Computed values

DFT (r2SCAN) gives Cs8Zn3BeTi4O16 (space group C2) an ε∞ (r2SCAN) of 3.41.
DFT (PBEsol) predicts that hexagonal Laves phase MoBe₂ has a magnetic moment per atom of 0.00 μB per atom.
DFT (r2SCAN) predicts that GaAlO₃ (space group Pnma) has a modulus of elasticity in shear of 97 GPa and a Young's modulus E of 249 GPa.
DFT (r2SCAN) gives Cu2Sn2Si3P6 (space group I-42m) a volume per atom of 20.7 Å³ per atom.
hybrid DFT (HSE06) gives Mn₃ScO₆ (space group Ibca) a calculated energy gap of 2.60 eV.
DFT (r2SCAN) gives PaMgCAs (space group P4/nmm) a volume per atom of 19.1 Å³ per atom.
hybrid DFT (HSE06) predicts that Lu2Sn2O7 (space group Fd-3m) has a calculated energy gap of 4.46 eV.
DFT (r2SCAN) predicts that Pt₅AsSe₃ (space group Pc) has an enthalpy of formation of -0.38 eV per atom.
DFT (r2SCAN) predicts that CaSc₃O₃N (space group Pm-3m) has a K0 of 179 GPa.
r2SCAN+rVV10 predicts that LiTlS₂ (space group I-42d) has a volumetric mass density of 4.91 g/cc, a formation energy ΔEcp relative to the most competing phases of -18 meV/atom and an atomisation energy per atom of 3.28 eV per atom.
r2SCAN+rVV10, harmonic gives Rb₆Ba₂Pd (space group P-3m1) a lowest zone-center optical phonon frequency from r2SCAN (imaginary modes shown as negative) of 5 cm-1, a maximum Γ-point phonon frequency ω_max (r²SCAN, no non-analytic term correction) of 90 cm-1, a lowest phonon frequency at cell-doubling wave vectors from r2SCAN (negative values denote imaginary modes) of 2 cm-1, a wavenumber of the largest imaginary mode at the r²SCAN level (written as negative, 0 if absent) of 0 cm-1, a max. phonon freq. (r2SCAN) of 92 cm-1 and a mean phonon wavenumber at the r²SCAN level of 45 cm-1.
r2SCAN, harmonic gives Li5Sr2Mg2O2F9 (space group P4mm) a lowest zone-center optical phonon frequency from r2SCAN (imaginary modes shown as negative) of 22 cm-1, a maximum Γ-point phonon frequency ω_max (r²SCAN, no non-analytic term correction) of 677 cm-1, a lowest phonon frequency at cell-doubling wave vectors from r2SCAN (negative values denote imaginary modes) of 13 cm-1, a wavenumber of the largest imaginary mode at the r²SCAN level (written as negative, 0 if absent) of 0 cm-1, a max. phonon freq. (r2SCAN) of 747 cm-1 and a mean phonon wavenumber at the r²SCAN level of 306 cm-1.
DFT (r2SCAN) gives Cs₃InSb₂ (space group C2/m) a calculated lowest direct bandgap of 1.15 eV.
HSE06, on the structure from r2SCAN+D4, of the electrons alone, at long wavelengths gives 2H-MoSe₂ a HSE06 birefringence of 1.441 and a n (HSE06) of 3.527. Measurements on it find a size of the birefringence of 1.44 (layered, uniaxial, at 1550 nm, optically negative, spectroscopic ellipsometry) and a refractive index of 4.8 (2H, at 630 nm, Kramers-Kronig reflectivity).
r2SCAN+U gives KBaCuO₃ (space group Pbca) a volume per atom of 18.1 Å³ per atom.
DFT (r2SCAN) gives Sc₃TaC₃O (space group R3m) an enthalpy of formation of -1.44 eV per atom.